Simulation summary

rhombohedral ordered Cd$_{0.5}$Zn$_{0.5}$S (R3m) | revPBE | calculated maximum bandgap in the neighbourhood of the Fermi energy: 1.717 eV | calculated HOMO-LUMO gap: 1.717 eV
monoclinic ZnSiPAs (Cc), substitutional Ga impurity at the Si site, on 1 of 8 sublattice sites | DFT-PBEsol | calculated maximum bandgap in the neighbourhood of the Fermi energy: 1.042 eV | calculated HOMO-LUMO gap: 0.000 eV
monoclinic AgCd$_{2}$CCl (Pm), neutral missing Cd atom, 30-atom supercell | DFT (LDA) | calculated maximum bandgap in the neighbourhood of the Fermi energy: 0.392 eV | calculated HOMO-LUMO gap: 0.371 eV
SnSi7C8 (Pm), neutral Si vacancy (site 5 of 7), 32-atom cell | HSE06@PBE (remark: doubtful) | calculated maximum bandgap in the neighbourhood of the Fermi energy: 1.194 eV
Cd2PCl (R3m), neutral Cl-on-P antisite, 28-atom cell | DFT-PBEsol | calculated maximum bandgap in the neighbourhood of the Fermi energy: 0.606 eV | calculated HOMO-LUMO gap: 0.606 eV
trigonal ordered Cd$_{0.5}$Zn$_{0.5}$S$_{0.5}$Se$_{0.5}$ (P3m1), substitutional P impurity at the S site, on 1 of 9 sublattice sites | hybrid DFT (HSE06) | calculated maximum bandgap in the neighbourhood of the Fermi energy: 1.627 eV | calculated HOMO-LUMO gap: 0.333 eV | net magnetic moment of the simulation cell (spin only): 1 Bohr magnetons | max. atomic spin moment m$_{s}$: 0.216 Bohr magnetons; vs lab value: Cd0.5Zn0.5S0.5Se0.5 (wurtzite, P63mc): band gap 2.43 eV (film, 300 K, optical transmission)
spinel Ge$_{3}$N$_{4}$ | HSE06+D3(BJ) | calculated maximum bandgap in the neighbourhood of the Fermi energy: 3.439 eV | calculated HOMO-LUMO gap: 3.439 eV
monoclinic ordered Ga$_{0.5}$Al$_{1.5}$BN$_{3}$ (Cm) | HSE06@PBE | calculated maximum bandgap in the neighbourhood of the Fermi energy: 5.408 eV | calculated HOMO-LUMO gap: 5.408 eV
SiP, sheet | SCAN | calculated maximum bandgap in the neighbourhood of the Fermi energy: 2.138 eV | calculated HOMO-LUMO gap: 2.138 eV
In2O3 (Pbcn) | PBE0 | calculated maximum bandgap in the neighbourhood of the Fermi energy: 3.194 eV | calculated HOMO-LUMO gap: 3.194 eV; vs lab value: In2O3 (cubic, Ia-3): band gap 2.8 eV (direct)
cubic BaB$_{6}$ (Pm$\bar{3}$m) | hybrid DFT (HSE06) | calculated maximum bandgap in the neighbourhood of the Fermi energy: 0.416 eV | calculated HOMO-LUMO gap: 0.416 eV
orthorhombic ordered Sn$_{0.5}$Si$_{0.375}$Ge$_{0.125}$O$_{2}$ (Imm2), neutral missing O atom (site 6 of 8), 24-atom supercell | DFT (r2SCAN) | calculated maximum bandgap in the neighbourhood of the Fermi energy: 1.798 eV | calculated HOMO-LUMO gap: 1.798 eV
tetragonal ordered Mg$_{0.25}$Zn$_{0.75}$O (I$\bar{4}$2m), neutral missing O atom, +2.4% biaxial strain in the (001) plane, 32-atom supercell | HSE06@PBE | calculated maximum bandgap in the neighbourhood of the Fermi energy: 2.401 eV | calculated HOMO-LUMO gap: 2.401 eV; vs lab value: Mg0.25Zn0.75O (alloy, P63mc): band gap 3.83 eV (film, optical absorption)
orthorhombic Na$_{2}$SeO$_{4}$ (Fddd), neutral missing O atom, 28-atom supercell | TPSS | calculated maximum bandgap in the neighbourhood of the Fermi energy: 3.414 eV | calculated HOMO-LUMO gap: 3.414 eV
monoclinic GaAl$_{2}$B$_{2}$N$_{5}$ (Cm) | hybrid DFT (HSE06) | calculated maximum bandgap in the neighbourhood of the Fermi energy: 4.276 eV | calculated HOMO-LUMO gap: 4.276 eV
Si | DFT-PBEsol | calculated maximum bandgap in the neighbourhood of the Fermi energy: 0.463 eV | calculated HOMO-LUMO gap: 0.463 eV; vs lab value: band gap 1.1 eV (diamond cubic)
BaSrTiSnO6 (F-43m), La substituting for Ba, 1 in 4 | r2SCANh | calculated maximum bandgap in the neighbourhood of the Fermi energy: 4.276 eV | calculated HOMO-LUMO gap: 0.000 eV | net magnetic moment of the simulation cell (spin only): 1 Bohr magnetons | max. atomic spin moment m$_{s}$: 0.196 Bohr magnetons
trigonal GaSc$_{2}$N$_{3}$ (P3m1) | hybrid DFT (HSE06) | calculated maximum bandgap in the neighbourhood of the Fermi energy: 3.206 eV | calculated HOMO-LUMO gap: 3.206 eV
monoclinic Cu$_{3}$TeS$_{3}$Cl (Cm), substitutional Cd impurity at the Cu site (site 2 of 2), -1.6% equibiaxial strain parallel to (10$\bar{1}$0), Cd doping level 8.33% | LAK | calculated maximum bandgap in the neighbourhood of the Fermi energy: 0.560 eV | calculated HOMO-LUMO gap: 0.000 eV
CuPt-ordered In$_{0.5}$Ga$_{0.5}$P (R3m) | hybrid DFT (HSE06) | calculated maximum bandgap in the neighbourhood of the Fermi energy: 1.486 eV | calculated HOMO-LUMO gap: 1.486 eV; vs lab value: band gap 1.85 eV (CuPt-ordered, 298 K, ordered alloy, smallest gap observed)
monoclinic In$_{4}$Al$_{2}$As$_{5}$Sb (Cm) | hybrid DFT (HSE06) | calculated maximum bandgap in the neighbourhood of the Fermi energy: 1.009 eV | calculated HOMO-LUMO gap: 1.009 eV
Ge3Si11 (Cm) | hybrid DFT (HSE06) (remark: doubtful: the k-points may have missed a band edge, or a crossing of bands) | calculated maximum bandgap in the neighbourhood of the Fermi energy: 1.211 eV | calculated HOMO-LUMO gap: 1.211 eV
Ga2AlP2As (Cm), neutral P-on-As antisite, 36-atom cell | HSE06@PBE | calculated maximum bandgap in the neighbourhood of the Fermi energy: 2.271 eV | calculated HOMO-LUMO gap: 2.271 eV
rhombohedral YAgF$_{4}$ (R$\bar{3}$m) | PW91 | calculated maximum bandgap in the neighbourhood of the Fermi energy: 2.409 eV | calculated HOMO-LUMO gap: 2.409 eV